Calculated properties

Task: estimate the BEEF-vdW result for calcium niobium oxide (CaNb₂O₆) [C2/m, monoclinic] (biaxially strained by +1% in the (001) plane).
Answer: total energy per atom referenced to zero strain 1.625 meV atom⁻¹ and mean in-plane stress σ_∥ (positive = tensile) 1.954 GPa

Task: estimate the r2SCAN+D4 result for indium sulfide (InS) [R3m, rhombohedral] (biaxially strained by -3.6% in the (0001) plane).
Answer: cell volume per atom 25.3 Å3/atom
In the lab, unstrained InS (Pnnm) shows a volume of 23.29 Å³/atom (diffraction).

Q: What does r2SCAN meta-GGA give for In₂SnTe₄S [P1, triclinic] (remark: doubtful: it relaxed to a cell whose proportions differ from the given one's by over 8%)?
A: The conduction-band effective mass is 0.26 m₀.

Q: What does Stillinger-Weber (force field) give for HgZnSeTe [P3m1, trigonal]?
A: The bulk modulus is 53 GPa.

Task: estimate the vdW-DF2 result for intermetallic VNi [Cmmm, orthorhombic].
Answer: minimum optical phonon frequency ω_min at the Γ point (imaginary modes negative) -58.78 1/cm

Q: What does PET-MAD-S 1.6 (machine-learned potential) give for TlGaCl₅F [P1, triclinic]?
A: The cell volume per atom is 22.1 Å3/atom.

Q: What does r2SCAN meta-GGA give for B₂PAs [I-42d, tetragonal]?
A: The cell volume per atom is 12.6 Å3/atom.

Q: What does r2SCAN+SOC give for Heusler TaCo₂Al (biaxially strained by -1.5% in the (001) plane)?
A: The N(E) within ~0.2 eV of E_F is 0.210 states/eV per atom, the largest on-site spin moment is 1.151 μB and the magnitude of the largest atomic orbital magnetic moment is 0.045 μB.
In experiments on unstrained TaCo2Al (Fm-3m), the ordered moment is 0.75 μB (for Co).

Q: What does DFT (PBEsol) give for ScTaAg8 [P4/m]?
A: The bulk modulus is 130 GPa.

Task: estimate the HSE06 hybrid DFT result for Li₂GeF₆ [P-31m, trigonal].
Answer: calculated band gap 8.92 eV

Task: estimate the PET-OMAD-S (machine-learned potential) result for Cr3Si-type V₃Ni (remark: without LO-TO splitting).
Answer: maximum zone-center phonon frequency (no LO-TO splitting) 306 1/cm

Task: estimate the RPA@r2SCAN result for manganese nickel silicide (MnNiSi₄) [P4/mmm, tetragonal].
Answer: E_form -0.17 eV/atom